SCAN predicts that trigonal Pd2Zn3 (P-3m1) (biaxially strained by +1% in the (0001) plane) has a density of states within about 0.2 eV of the Fermi energy of 0.351 states/eV per atom. PBEsol predicts that orthorhombic Sr2Ga2Bi (Cmmm) (biaxially strained by +1% in the (001) plane) has a density of states within about 0.2 eV of the Fermi energy of 0.602 states/eV per atom, a total energy per atom referenced to zero strain of 1.407 meV per atom and a ⟨σ_∥⟩ (tension positive) of 0.737 GPa. LDA gives Sn6CuTe2 (P-62m) a density of states within about 0.2 eV of the Fermi energy of 0.504 states/eV per atom. OFR2 predicts that cubic ZrCo2 (Fd-3m) has a density of states within about 0.2 eV of the Fermi energy of 1.232 states/eV per atom. PBEsol gives monoclinic La2V2B3 (C2/m) a density of states within about 0.2 eV of the Fermi energy of 0.602 states/eV per atom. PBEsol+SOC predicts that cubic TaCo2Al (Fm-3m) (biaxially strained by +1% in the (001) plane) has a density of states within about 0.2 eV of the Fermi energy of 0.475 states/eV per atom, a largest local spin magnetic moment μ_spin of 0.967 Bohr magnetons and a maximum magnitude of the site-projected orbital moment of 0.055 Bohr magnetons. Measurements on unstrained TaCo2Al (Fm-3m) find an ordered moment of 0.75 μB (for Co). LDA predicts that monoclinic MnIrO4 (P2/m) (biaxially strained by +1% in the (100) plane) has a density of states within about 0.2 eV of the Fermi energy of 0.489 states/eV per atom, a spin polarization ratio near the Fermi energy of 30.60 % and a largest local spin magnetic moment μ_spin of 2.709 Bohr magnetons. PBEsol predicts that trigonal NiAg2CuIn2 (P3m1) (biaxially strained by -3% in the (0001) plane) has a density of states within about 0.2 eV of the Fermi energy of 0.293 states/eV per atom, a total energy per atom referenced to zero strain of 20.80 meV per atom and a ⟨σ_∥⟩ (tension positive) of -7.044 GPa. LAK predicts that tetragonal V5CoSi2 (P-4m2) has a density of states within about 0.2 eV of the Fermi energy of 0.704 states/eV per atom. LDA gives tetragonal Pt4Cd3Al (I4/mmm) a density of states within about 0.2 eV of the Fermi energy of 0.214 states/eV per atom. LDA gives hexagonal BaPt2Ge (P6_3/mmc) a density of states within about 0.2 eV of the Fermi energy of 0.495 states/eV per atom. HSE06 gives SnPd2Cu (P4/mmm) a density of states within about 0.2 eV of the Fermi energy of 0.352 states/eV per atom, a mean Fermi speed of 8.021 10⁵ m/s, a Hill-averaged shear modulus G_H of 46.53 GPa, a Hill-averaged Young's modulus of 126.3 GPa, an elastic modulus C11 of 188.7 GPa and an elastic modulus C12 of 109.6 GPa. r2SCAN predicts that tetragonal Pt5Pd2Zn (I4/mmm) has a density of states within about 0.2 eV of the Fermi energy of 0.932 states/eV per atom. SCAN predicts that MoCr3Al2C2 (P3m1) has a density of states within about 0.2 eV of the Fermi energy of 0.671 states/eV per atom. HSE06 predicts that trigonal Hf3TaBi2As2 (P3m1) has a density of states within about 0.2 eV of the Fermi energy of 0.286 states/eV per atom. AM05 predicts that orthorhombic Ni4InSn2Sb (Pmm2) has a density of states within about 0.2 eV of the Fermi energy of 0.512 states/eV per atom. r2SCAN-L gives tetragonal Ta3B2 (P4/mbm) a density of states within about 0.2 eV of the Fermi energy of 0.252 states/eV per atom. PBEsol+SOC predicts that monoclinic Sc4TiAsTe2 (P2/m) (remark: not the ground state) has a density of states within about 0.2 eV of the Fermi energy of 0.713 states/eV per atom, a largest local spin magnetic moment μ_spin of 1.504 Bohr magnetons and a maximum magnitude of the site-projected orbital moment of 0.023 Bohr magnetons. r2SCAN gives CrRu4 (I4/m) a density of states within about 0.2 eV of the Fermi energy of 1.172 states/eV per atom. PBEsol predicts that tetragonal TaAu6Sb (P4/mmm) has a density of states within about 0.2 eV of the Fermi energy of 0.729 states/eV per atom, a Hill-averaged shear modulus G_H of 11.81 GPa, a Hill-averaged Young's modulus of 34.50 GPa, an elastic modulus C11 of 169.9 GPa, an elastic modulus C12 of 143.2 GPa and an elastic modulus C13 of 134.0 GPa. WC gives monoclinic Sc4PAsBi2 (P2/m) (biaxially strained by -3% in the (010) plane) a density of states within about 0.2 eV of the Fermi energy of 0.254 states/eV per atom. BEEF-vdW predicts that tetragonal Sc4AsSe3 (I4/mmm) has a density of states within about 0.2 eV of the Fermi energy of 0.532 states/eV per atom. PBEsol gives BaPbSnBiO6 (F-43m) a density of states within about 0.2 eV of the Fermi energy of 0.111 states/eV per atom. PBEsol gives MnFe2Pt2Pd5 (P4mm) a density of states within about 0.2 eV of the Fermi energy of 1.018 states/eV per atom, a spin polarization ratio near the Fermi energy of -26.20 % and a largest local spin magnetic moment μ_spin of 3.601 Bohr magnetons.